{"formula": "BaSrHf2O6", "sg": "P4/mmm, tetragonal", "case": "biaxial ε_∥ = +3%, (001) plane", "xc": "PBEsol", "remark": "doubtful", "energy difference ΔE with respect to the unstrained lattice [meV per atom]": 28.31}
{"formula": "Sn3GeO4", "sg": "Cm", "case": "at 6 GPa", "xc": "rev-vdW-DF2", "longest Ge bond length in the first coordination shell [Å]": 1.943, "volumetric strain [%]": -12.82}
{"formula": "LiAg2MnO3", "sg": "P4_2/mnm, tetragonal", "xc": "PBE+U", "volume per atom [A^3/atom]": 13.8}
{"formula": "TiWO5", "sg": "Amm2", "case": "+4.5% uniaxial strain along [001]", "xc": "PET-OMat-S (machine-learned potential)", "energy difference ΔE with respect to the unstrained lattice [meV per atom]": 17.47, "σ_uniaxial (tensile > 0) [GPa]": 8.881}
{"formula": "MgGeO2", "sg": "P4mm", "xc": "rev-vdW-DF2", "E_f [eV per atom]": -1.81}
{"formula": "Sn3GePb3", "sg": "Cm", "xc": "PET-OMAD-S (machine-learned potential)", "volume per atom [A^3/atom]": 35.5}
{"formula": "VSnS4", "case": "two-dimensional (2D) nanosheet, -1% in-plane biaxial strain", "xc": "PBEsol", "density of states N(E) averaged over approximately E_F ± 0.2 eV [states/eV per atom]": 0.465, "near-E_F spin polarization [%]": 43.78, "largest atomic spin magnetic moment [μB]": 0.600, "energy difference ΔE with respect to the unstrained lattice [meV per atom]": 2.180, "mean in-plane 2D stress (positive = tensile) [N/m]": -0.923}
{"formula": "NbSSe", "sg": "R3m", "xc": "PBE+D3(BJ)", "mass density [g/cm³]": 5.747, "average nearest-neighbour interatomic distance [Å]": 2.504, "a-axis length [Å]": 3.358, "unit-cell parameter c [Å]": 18.10, "average distance from the Nb site to its 6 nearest neighbors [Å]": 2.529}
{"formula": "Nd4NiIn", "sg": "F-43m, cubic", "xc": "PBE", "volume per atom [A^3/atom]": 28.6}
{"formula": "LaYO3", "sg": "P3m1, trigonal", "case": "+1.5% [0001] uniaxial strain, lateral dimensions fixed", "xc": "SCAN", "effective mass of electrons [mₑ]": 1.00}
{"formula": "PbSi5", "sg": "P3m1, trigonal", "xc": "PBEsol", "remark": "without LO-TO splitting", "highest optical phonon frequency at Γ [cm-1]": 475}
{"formula": "SrCo2P2", "sg": "I4/mmm, tetragonal", "case": "ε_[001] = +0.8%, uniaxial", "xc": "PBE", "density of states N(E) averaged over approximately E_F ± 0.2 eV [states/eV per atom]": 0.713, "near-E_F spin polarization [%]": 33.19, "largest atomic spin magnetic moment [μB]": 0.315}
{"formula": "BiRuFe2O6", "sg": "R3, rhombohedral", "case": "+1.8% shear deformation between [0001] and [1-100]", "xc": "PBE", "density of states N(E) averaged over approximately E_F ± 0.2 eV [states/eV per atom]": 0.524, "near-E_F spin polarization [%]": -86.57, "largest atomic spin magnetic moment [μB]": 3.629, "energy difference ΔE with respect to the unstrained lattice [meV per atom]": -0.083, "shear stress [GPa]": 0.349}
{"formula": "WReO6", "sg": "P4/mmm, tetragonal", "case": "under 6 GPa", "xc": "PBE", "volume per atom [A^3/atom]": 13.5}
{"formula": "Cd3Mg3S5Se", "sg": "P3m1, trigonal", "xc": "PBEsol", "E_f [eV per atom]": -0.99}
{"formula": "CaIn2Si2", "sg": "P4mm, tetragonal", "xc": "PBEsol", "a-axis length [Å]": 4.349, "unit-cell parameter c [Å]": 7.152, "mass density [g/cm³]": 4.000, "average nearest-neighbour interatomic distance [Å]": 2.774, "smallest first-neighbour distance of silicon [Å]": 2.685, "longest Si bond length in the first coordination shell [Å]": 3.168}
{"formula": "Na2NiO2", "sg": "Immm, orthorhombic", "xc": "PBE+U", "remark": "doubtful: it includes the strain energy of another functional's geometry", "E − E(P-3m1) [meV per atom]": -159.8}
{"formula": "Cs2AlGaS4", "sg": "C2", "xc": "rev-vdW-DF2", "theoretical smallest direct gap [eV]": 3.033}
{"formula": "SnSiC2", "sg": "P-3m1, trigonal", "xc": "rev-vdW-DF2", "volume per atom [A^3/atom]": 13.7}
{"formula": "NaH6SO6F", "sg": "R3", "xc": "LDA", "effective mass of electrons [mₑ]": 0.65}
{"formula": "GaAl4As5", "sg": "R3m", "xc": "PET-OMat-S (machine-learned potential)", "bulk modulus K [GPa]": 65}
{"formula": "Mg2SnSiN4", "sg": "I-4, tetragonal", "xc": "PBEsol", "a-axis length [Å]": 4.712, "unit-cell parameter c [Å]": 8.794, "mass density [g/cm³]": 4.277, "average nearest-neighbour interatomic distance [Å]": 1.885, "smallest first-neighbour distance of silicon [Å]": 1.765, "longest Si bond length in the first coordination shell [Å]": 1.765}
{"formula": "AuBO2", "sg": "P3m1, trigonal", "xc": "r2SCAN", "theoretical band gap E_g [eV]": 0.00}
{"formula": "Rb4MgFe3F12", "sg": "C222", "xc": "PBE+U", "a-axis length [Å]": 8.422, "lattice parameter b [Å]": 16.86, "unit-cell parameter c [Å]": 4.221}
{"formula": "WAs2O7", "sg": "P21/c", "case": "+1.6% biaxial strain in the (010) plane", "xc": "LDA", "volume per atom [A^3/atom]": 13.8}
{"formula": "Ba2TiMnO6", "sg": "Fm-3m, cubic", "xc": "PBEsol+U", "remark": "not the ground state", "volume per atom [A^3/atom]": 12.3}
{"formula": "PtNi3", "sg": "Pmmm, orthorhombic", "case": "ε_[010] = +2.4%, uniaxial", "xc": "MEAM (force field)", "energy difference ΔE with respect to the unstrained lattice [meV per atom]": 2.910, "σ_uniaxial (tensile > 0) [GPa]": 3.275}
{"formula": "InHF2", "sg": "P4/mmm, tetragonal", "case": "biaxial ε_∥ = -1.5%, (001) plane", "xc": "PET-OMAD-S (machine-learned potential)", "volume per atom [A^3/atom]": 15.9}
{"formula": "LaTaO4", "sg": "Cmc2_1, orthorhombic", "xc": "PBE", "mass density [g/cm³]": 7.557, "average nearest-neighbour interatomic distance [Å]": 2.040, "a-axis length [Å]": 3.972, "lattice parameter b [Å]": 14.99, "unit-cell parameter c [Å]": 5.665, "average distance from the La site to its 7 nearest neighbors [Å]": 2.538, "expt.": "a = 3.935, b = 14.757, c = 5.633 Å (diffraction, on the paper's own axes)"}
{"formula": "NbWCo4", "sg": "P-6m2, hexagonal", "case": "+1.2% shear deformation between [0001] and [1-100]", "xc": "PBEsol", "density of states N(E) averaged over approximately E_F ± 0.4 eV [states/eV per atom]": 1.486, "energy difference ΔE with respect to the unstrained lattice [meV per atom]": 0.512, "shear stress [GPa]": 1.138}
{"formula": "BaSrZr2O6", "sg": "Amm2, orthorhombic", "case": "+2.4% [001] uniaxial strain, lateral dimensions fixed", "xc": "PBEsol", "remark": "doubtful", "m_h* (harmonic average over directions) [mₑ]": 1.470}
{"formula": "alpha-BiB3O6", "sg": "C2", "case": "+2.25% biaxial strain in the (100) plane, other dimensions held", "xc": "PET-MAD-S 1.6 (machine-learned potential)", "remark": "doubtful: it relaxed to a cell whose proportions differ from the given one's by over 8%", "lowest zone-centre optic mode frequency (negative when imaginary) [cm-1]": 122.1}